Calculated properties

compound  symmetry  system  theory  bulk modulus B [GPa]  lab value
Zn-Ga compound ZnGa4  Ccce  -  PET-OMat-S (machine-learned potential)  49  -
cesium potassium niobium oxide (CsKNb2O6)  P4/mmm  -  DFT (PBEsol)  185  -
bcc vanadium  -  -  MS2  195  bulk modulus 162 GPa
yttrium gallium phosphide (Y3GaP4)  Pm-3m  -  r2SCAN meta-GGA  86  -
Co3NiGeSi3  R3  -  PET-OMat-S (machine-learned potential)  190  -
SiSn  P63mc  -  DFT (PBEsol)  62  -
Li-Ta-Ru compound LiTaRu2  Fm-3m  fixed LiWRu2 cell  MACE-MPA-0 (machine-learned potential)  218  -
NaLiTaNbO6  R3  -  MACE-MPA-0+D3(BJ) (machine-learned potential)  116  -
ideal β-cristobalite germanium oxide  -  -  DFT (PBE)  107  GeO2 (amorphous): bulk modulus 23.9 GPa
PbS (lead sulphide)  Fm-3m  fixed PbSe cell  DFT (PBEsol)  38  unstrained PbS (galena, Fm-3m): bulk modulus 52.88 GPa (298 K)
mercury tin selenide (Hg4SnSe5)  I4/mmm  -  PET-OMat-S (machine-learned potential)  51  -
zinc gallium indium oxide (Zn2GaIn3O8)  R-3m  -  DFT (PBEsol)  155  -